Q: What does DFT-PBE give for a sheet of 1T-PtSe2 (space group P-3m1) (3 layers) (remark: doubtful)?
A: The work function is 4.58 eV.

Task: estimate the revPBE result for a (001)-oriented tetragonal Bi1 In1 surface (space group P4/nmm) (4.9 Å film).
Answer: work function 4.37 eV

Task: estimate the DFT-PBEsol result for a (010)-oriented orthorhombic ordered Zr₀.₅Ti₀.₅Si surface (space group Pmc2₁) (15.4 Å film).
Answer: work function 3.79 eV

Task: estimate the vdW-DF2 result for a sheet of B2CTe (space group P3m1) (1 layer) (remark: doubtful).
Answer: work function 2.75 eV

Task: estimate the DFT-PBE result for the (0001) surface of D019 MgCd3 (space group P63/mmc) (5.1 Å film).
Answer: work function 3.85 eV

Task: estimate the DFT-PBEsol result for a slab model of the (001) surface of Pb (about 7 Å thick, with Ge for the outermost Pb).
Answer: work function 4.30 eV

Q: What does DFT-PBEsol give for a (110)-oriented orthorhombic Ge1 Ni1 Pt1 Si1 surface (space group Pmm2) (7.1 Å film)?
A: The work function is 5.00 eV.

Task: estimate the DFT-PBE result for a (001)-oriented orthorhombic Al2 Ni1 surface (space group Immm) (12.0 Å film).
Answer: work function 4.12 eV

Q: What does DFT-PBEsol give for a (010)-oriented monoclinic ordered NiP₀.₅As₀.₅ surface (space group C2/m) (8.7 Å film)?
A: The work function is 4.86 eV.

Q: What does DFT-PBEsol give for the (100) surface of Nb2CrMnP2 (space group Pmn21) (5.3 Å film)?
A: The work function is 4.33 eV.

When NiSi (Pnma) is measured, the work function is 4.7 eV.
Q: What does optB86b-vdW give for a (001)-oriented ε-FeSi-type NiSi surface (9.0 Å film)?
A: The work function is 4.90 eV.

Q: What does PBE+D3 give for a neutral bismuth-on-tellurium antisite (site 2 of 6) in a sheet of Bi3 Sb1 Te6 (20-atom cell) (remark: doubtful)?
A: The work function is 4.96 eV.

Experiment gives La1 Mn1 Si1 (P4/nmm) a work function of 3.2 eV.
Task: estimate the AM05 result for a (100)-oriented tetragonal La1 Mn1 Si1 surface (space group P4/nmm) (10.0 Å film).
Answer: work function 2.43 eV

Q: What does DFT-PBEsol give for a (110)-oriented zinc-blende GaBi surface (11.2 Å film) (remark: doubtful: the k-points may have missed a band edge, or a crossing of bands)?
A: The work function is 4.04 eV.

Task: estimate the DFT-r2SCAN result for the (110) surface of LiPd2Sn (space group Fm-3m) (8.9 Å film).
Answer: work function 4.27 eV

Q: What does DFT-r2SCAN give for the (100) surface of TiMoCo2Si2 (space group Pmn21) (5.4 Å film)?
A: The work function is 4.63 eV.

Task: estimate the DFT-PBE result for a (112̄0)-oriented trigonal Be2 Nb1 Si2 Y1 surface (space group P3̄m1) (5.6 Å film).
Answer: work function 4.29 eV

Q: What does PBE+rVV10L give for a (100)-oriented orthorhombic Co1 Fe1 surface (space group Cmmm) (8.4 Å film)?
A: The work function is 4.22 eV.

Q: What does DFT-PBE give for a (11-20) film of PdAu (about 8 Å thick, with Cu for the outermost Au)?
A: The work function is 4.58 eV.

Q: What does DFT-PBE give for a (110)-oriented orthorhombic B2 Fe3 Ni1 surface (space group Fmm2) (5.3 Å film)?
A: The work function is 4.27 eV.

Task: estimate the DFT-PBEsol result for a (110)-oriented cubic Al1 Fe2 Si1 surface (space group Fm3̄m) (3.9 Å film) (remark: doubtful).
Answer: work function 4.86 eV

Q: What does DFT-r2SCAN give for a (100)-oriented CrB-type CaSi surface (6.7 Å film)?
A: The work function is 3.63 eV.

Task: estimate the DFT-PBEsol result for a slab model of the (001) surface of Co3 Se4 (about 11 Å thick).
Answer: work function 5.05 eV

Q: What does DFT-PBEsol give for a (010)-oriented orthorhombic Co1 Mn1 P1 surface (space group Pnma) (6.8 Å film)?
A: The work function is 4.63 eV.

Measurements on Ni1 Si2 (Fm-3m) find a work function of 5.03 eV.
Task: estimate the AM05 result for a (111)-oriented cubic Ni1 Si2 surface (space group Fm3̄m) (6.3 Å film).
Answer: work function 4.53 eV

Task: estimate the AM05 result for a slab model of the (100) surface of Al4 Ti1 (about 11 Å thick ({210} on the underlying cubic axes)).
Answer: work function 4.20 eV

Task: estimate the DFT (LDA) result for a (010)-oriented orthorhombic Ni1 Pt1 Si2 surface (space group Pmc2₁) (17.6 Å film).
Answer: work function 4.79 eV

Q: What does DFT-PBE give for an ultrathin sheet of Mo1 O8 Re1 W2?
A: The work function is 4.92 eV.

Task: estimate the DFT-PBE result for a slab model of the (111) surface of Ni (about 10 Å thick, with Au for the outermost Ni).
Answer: work function 5.02 eV

Task: estimate the DFT-r2SCAN result for a (110)-oriented B2 LaHg surface (5.5 Å film).
Answer: work function 3.03 eV

Q: What does PBE+D3(BJ) give for an ultrathin sheet of tetragonal Cu1 O2 Sn1 (space group P4mm) (5 layers) (remark: doubtful)?
A: The work function is 5.15 eV.

Task: estimate the DFT-PBEsol result for a (110)-oriented cubic Fe1 Mn1 surface (space group Pm3̄m) (5.9 Å film).
Answer: work function 5.03 eV